First-principles data

HISS run on Cu5Zn4Al in P4/mmm finished: theoretical electronic band gap = 0.0 eV
SOGGA run on RhCo7 in Fm-3m, +1.5% biaxial strain in the (001) plane finished: theoretical electronic band gap = 0.0 eV
hybrid DFT (HSE06) run on y-Y2Si2O7, +2.25% shear strain between [001] and [010] finished: theoretical electronic band gap = 7.1 eV
HSE06+D3 run on Ga8TeSe4S3 in P3m1, -2.4% biaxial strain in the (0001) plane finished: theoretical electronic band gap = 0.8 eV
hybrid DFT (HSE06) run on Mg6SnSSe6 in R3m finished: theoretical electronic band gap = 1.5 eV
HISS run on Nb3Ti2Mo2 in R-3m, on the lattice of Nb3W2Mo2 finished: theoretical electronic band gap = 0.0 eV
GW (G0W0@r²SCAN) run on orthorhombic antiperovskite Ba3GeO, +2.4% shear strain between [001] and [100] finished: theoretical electronic band gap = 0.6 eV [experimental value: unstrained Ba3GeO (orthorhombic inverse perovskite, Pnma): band gap = 0.58 eV (ceramic, 300 K, diffuse reflectance)]
optB88-vdW run on RhIn3 in Pnma finished: theoretical electronic band gap = 0.0 eV